{"formula": "NbTe2 (niobium ditelluride)", "sg": "P6_3/mmc, No. 194", "measured": "NbTe2 (C2/m): volume = 26.20 Å³/atom (diffraction)", "xc": "rVV10", "cell volume per atom [Å³/atom]": 27.7}
{"formula": "HfTi3Pd2", "sg": "P4mm, No. 99", "xc": "SevenNet-l3i5 (machine-learned potential)", "cell volume per atom [Å³/atom]": 17.0}
{"formula": "Fe8Ni2In3Ga", "sg": "Pm", "xc": "GGA-PBEsol", "cell volume per atom [Å³/atom]": 13.0}
{"formula": "ZrTiMo2Ge2", "sg": "Pmn2_1, No. 31", "xc": "GGA-PBEsol", "cell volume per atom [Å³/atom]": 16.3}